Compound, Space group, System, Method, Remark, Result, experiment
Ta5Hf3 intermetallic, #123, -, PET-OMAD-S (machine-learned potential), -, bulk modulus 127 GPa, -
AlMo, R-3m, -, SCAN+rVV10, -, mean atomic volume 15.3 A^3/atom, -
Y2Ga2Ge2N, I4/mmm, at 5 GPa, DFT (LDA), -, average DOS within approximately ±0.2 eV of the Fermi level 0.412 states/eV per atom, -
EuAu3Ga, I4mm, -, MACE-MPA-0 (machine-learned potential), doubtful: it relaxed to a cell whose proportions differ from the given one's by over 8%, mean atomic volume 22.3 A^3/atom, -
beryllium cadmium telluride (BeCd2Te3), #36, -, DFT-PBEsol, -, strong optical absorption onset E_onset at 10 μm⁻¹ 2.512 eV; power reflection coefficient at 589 nm 31.09 %; index of refraction at 589 nm 3.506; extinction coefficient k at 589 nm 0.219; index of refraction at 193 nm 1.229; extinction coefficient k at 193 nm 2.303, -
SbAlCl6, #12, ε_biax = -0.5% in the (010) plane, HSE06+D3, -, largest Sb–ligand distance in the first coordination shell 2.317 Å; out-of-plane strain normal to (010) 0.917 %, -
Tl2Cu2STe, Amm2, -, DFT-r2SCAN, -, formation enthalpy -0.22 eV atom⁻¹, -
VPtPdCu intermetallic, #216, -, DFT-PBEsol, -, average DOS within approximately ±0.2 eV of the Fermi level 1.171 states/eV per atom; mean Fermi speed 2.049 10⁵ m/s, -
YRh2P2, P4/nmm, +1% uniaxial strain along [001], DFT-r2SCAN, -, unit cell dimension a 4.084 Å; lattice parameter c 9.550 Å; mass density 7.435 g/cm^3; nearest-neighbor distance averaged over all atoms 2.502 Å; d_min(P–first shell) 2.317 Å; largest P–ligand distance in the first coordination shell 2.441 Å, -
NaLaNiCuAs2, #187, -, r2SCAN+SOC, -, theoretical bandgap energy 0.00 eV, -
Ta2V3W, R-3m, "+2% biaxial strain in the (11-20) plane, other dimensions held", DFT-PBEsol, -, strain energy 18.61 meV/atom; ⟨σ_∥⟩ (tension positive) 9.573 GPa, -
Ga2AlSb2P, #44, -, DFT-HSE06, -, theoretical smallest direct gap 1.484 eV, -
potassium tantalum oxide (KTaO3), #221, ε_biax = -2% in the (110) plane, DFT-PBEsol, -, theoretical smallest direct gap 2.610 eV, "unstrained KTaO3 (Pm-3m): smallest direct gap 4.35 eV (single crystal, spectroscopic ellipsometry)"
B1 PbS, -, ε_biax = +1% in the (110) plane, GW (G0W0@PBE), -, theoretical bandgap energy 0.72 eV, "unstrained PbS (NaCl type, Fm-3m): band gap 0.42 eV"
MnRh2In, P4/mmm, +1% biaxial strain in the (001) plane, DFT-PBEsol, -, average DOS within approximately ±0.2 eV of the Fermi level 0.687 states/eV per atom; mean Fermi speed 2.323 10⁵ m/s; spin polarisation near the Fermi level 71.89 %; largest on-site spin moment 3.578 μ_B; strain energy 2.310 meV/atom; ⟨σ_∥⟩ (tension positive) 2.293 GPa, -
Ir3PdNi4 intermetallic, #25, -, PET-OMat-S (machine-learned potential), without LO-TO splitting, highest optical phonon frequency at Γ 252 cm^-1, -
AlB2-type CrB2, P6/mmm, "+2% biaxial strain in the (0001) plane, other dimensions held", BLYP+SOC, -, average DOS within approximately ±0.2 eV of the Fermi level 0.942 states/eV per atom; largest on-site spin moment 1.265 μ_B; max. abs. orbital moment on a single atom 0.025 μ_B, "unstrained CrB2 (hexagonal C32 (AlB2-type), P6/mmm): ordered moment 0.5 μB (single crystal, for Cr, neutron scattering)"
ordered In0.25Ga0.75P, #156, "-3% (10-10) biaxial strain, out-of-plane dimension fixed", rev-vdW-DF2, -, hole effective mass m_h* harmonically averaged over directions 0.297 mₑ; strain energy 24.68 meV/atom; ⟨σ_∥⟩ (tension positive) -6.298 GPa, -
Y2ReRu2 intermetallic, #71, -, HSE12, -, average DOS within approximately ±0.2 eV of the Fermi level 0.308 states/eV per atom, -
ScHf2Fe9, R-3m, -, OFR2, -, average DOS within approximately ±0.4 eV of the Fermi level 0.855 states/eV per atom; spin polarisation near the Fermi level 3.02 %; largest on-site spin moment 2.128 μ_B, -
chromium thallium fluoride (CrTlF6), #148, -, DFT-PBEsol, -, elastic constant C44 5.29 GPa; largest on-site spin moment 0.937 μ_B, -
Nb3SnS5Se3, #156, -, GFN1-xTB (tight binding), doubtful: it relaxed to a cell whose proportions differ from the given one's by over 8%, average DOS within approximately ±0.4 eV of the Fermi level 0.885 states/eV per atom, -
Hf3S4SeTe, #156, ε_biax = +0.8% in the (0001) plane, r2SCAN+D3(BJ), -, unit cell dimension a 3.712 Å; lattice parameter c 18.24 Å; mass density 6.639 g/cm^3; nearest-neighbor distance averaged over all atoms 2.605 Å; d_min(Te–first shell) 2.858 Å; largest Te–ligand distance in the first coordination shell 2.858 Å, -
Pd7Sn3 intermetallic, #12, ε_biax = +3% in the (001) plane, DFT-r2SCAN, -, largest Sn–ligand distance in the first coordination shell 3.650 Å, -
cesium aluminum fluoride (Cs3AlF6), #139, -, DFT (LDA), -, theoretical smallest direct gap 6.095 eV, -
C5H5NO3S, #14, P = 2 GPa, rVV10, -, lowest zone-centre optic mode frequency (negative when imaginary) 28.74 cm^-1, -
hafnium niobium chromium nitride (Hf2Nb3CrN6), #156, -, DFT-HSE06, -, theoretical bandgap energy 0.00 eV, -
barium tantalum iridium oxide (BaTaIrO6), #149, -, DFT (LDA), -, mean atomic volume 14.8 A^3/atom, -
MoRu12, Im-3, "+1.5% biaxial strain in the (001) plane, other dimensions held", DFT-PBEsol, -, average DOS within approximately ±0.4 eV of the Fermi level 1.147 states/eV per atom; strain energy 12.32 meV/atom; ⟨σ_∥⟩ (tension positive) 9.892 GPa, -
C3H6N6O5, #14, P = 1.5 GPa, rVV10, -, theoretical bandgap energy 1.75 eV, -
barium vanadium iodide (BaVI4), #10, -, rev-vdW-DF2, -, formation enthalpy -1.33 eV atom⁻¹, -
CrAl3, I4/mmm, -, PET-OMat-S (machine-learned potential), -, mean atomic volume 14.5 A^3/atom, -